When KCrF3 (C2/m) is measured, the ordered moment is 3.34 μB (for Cr, at 10 K, by neutron diffraction, on a polycrystal). HSE06 predicts that tetragonal perovskite potassium trifluorochromate(II) has a highest Cr on-site moment magnitude within atom-centered spheres of 3.11 Bohr magnetons. HSE06 gives cubic BaSrMnWO6 (F-43m, no. 216) a highest Mn on-site moment magnitude within atom-centered spheres of 4.21 Bohr magnetons. HSE06 gives trigonal PaTi2O6 (P-31m, no. 162) a highest Ti on-site moment magnitude within atom-centered spheres of 0.31 Bohr magnetons. HSE06 gives hexagonal TiNb3Se6 (P6_322, no. 182) a highest Ti on-site moment magnitude within atom-centered spheres of 0.86 Bohr magnetons.